{"compound": "Y6SiSe5", "space_group": "C2/m", "method": "DFT (r2SCAN)", "G [GPa]": 46.2, "elastic modulus (E) [GPa]": 116, "transverse contraction ratio": 0.25, "density ρ [g/cm³]": 5.46, "modulus of hydrostatic compression [GPa]": 77.8, "universal anisotropic index": 1.1}
{"compound": "CoRhIrPt", "space_group": "P4mm", "method": "DFT (r2SCAN)", "closest Co–Ir contact distance [Å]": 2.60, "closest Co–Pt contact distance [Å]": 2.64, "closest Rh–Ir contact distance [Å]": 2.67}
{"compound": "SrNdH5", "space_group": "I41md", "method": "hybrid DFT (HSE06)", "remark": "4f levels left out", "calculated bandgap [eV]": 1.54}
{"compound": "Ta5Ga13", "space_group": "Cmmm", "method": "DFT (r2SCAN)", "mean atoms-in-molecules (AIM) charge on Ta [e]": 0.76, "mean atoms-in-molecules (AIM) charge on Ga [e]": -0.29}
{"compound": "ZrNbIr6", "space_group": "P4/mmm", "method": "DFT (r2SCAN)", "C_abs/V of a small sphere in water (400–700 nm) [μm²/μm³]": 6.5, "C_abs/V of a small sphere in water (700–1350 nm) [μm²/μm³]": 4.3}
{"compound": "C20H14N2", "space_group": "P-1", "method": "r2SCAN+rVV10", "cell volume per atom [Å3/atom]": 9.8, "experimental value": "volume = 10.50 Å³/atom (173 K, diffraction)"}
{"compound": "Ag3Pd3IrO8", "space_group": "C2/m", "method": "DFT (r2SCAN)", "O 2p electron count per atom (filled states)": 4.9, "oxygen 2p band centre (filled states only, Fermi level at zero) [eV]": -4.38}
{"compound": "Mg3Ag3In2", "space_group": "Pmmn", "method": "DFT (r2SCAN)", "heat of formation [eV/atom]": -0.14}
{"compound": "rock-salt NdSe", "method": "r2SCAN+rVV10", "average atomic basin volume of neodymium from Bader analysis [Å3]": 21.0, "average atomic basin volume of selenium from Bader analysis [Å3]": 31.5}
{"compound": "KLiCu2Cl4", "space_group": "I222", "method": "r2SCAN+rVV10", "EFG V_zz (Cl) [×10²¹ V/m²]": 9.17, "chlorine electric field gradient (EFG) asymmetry parameter": 0.15, "absolute value of eQV_zz/h at the chlorine nucleus [MHz]": 18.1, "highest-frequency Cl NQR line [MHz]": 9.09}
{"compound": "Sr2Ni3AgSb4", "space_group": "P-4m2", "method": "DFT (r2SCAN)", "Ni 3d electron count per atom (filled states)": 9.0, "nickel 3d band centre (filled states only, Fermi level at zero) [eV]": -1.69, "Ag 4d electron count per atom (filled states)": 9.8, "silver 4d band centre (filled states only, Fermi level at zero) [eV]": -5.38, "Sb 5s electron count per atom (filled states)": 1.7, "antimony 5s band centre (filled states only, Fermi level at zero) [eV]": -9.72}
{"compound": "Y4ZrZn5", "space_group": "P4/mmm", "method": "DFT (r2SCAN)", "G [GPa]": 39.1, "elastic modulus (E) [GPa]": 99.3, "transverse contraction ratio": 0.27, "density ρ [g/cm³]": 5.91, "modulus of hydrostatic compression [GPa]": 72.0, "universal anisotropic index": 0.77}
{"compound": "Sc2Mo", "space_group": "P4/nmm", "method": "DFT (r2SCAN)", "number of interstitial electrons per formula unit": 0.32}
{"compound": "ZrPtGe", "space_group": "F-43m", "method": "r2SCAN + SOC", "r2SCAN band gap with spin-orbit coupling [eV]": 1.19}
{"compound": "Cs2Hg2NpSe5", "space_group": "P2/c", "method": "r2SCAN+rVV10", "mean energy of the filled neptunium 5f states measured from the valence band edge [eV]": -0.78, "Se 4p electron count per atom (filled states)": 4.8, "mean energy of the filled selenium 4p states measured from the valence band edge [eV]": -1.72}
{"compound": "Zr2ON2", "space_group": "P1", "method": "DFT (r2SCAN)", "electron DOS mass m_de [m0]": 0.76, "effective density of states for electrons at T = 300 K [cm^-3]": 1.6e+19, "energy difference between the first and second conduction bands [eV]": 0.64, "effective hole mass [m0]": 1.7, "DOS effective mass m*_DOS (holes) [m0]": 1.7, "valence band effective density of states N_v at 300 K [cm^-3]": 5.4e+19}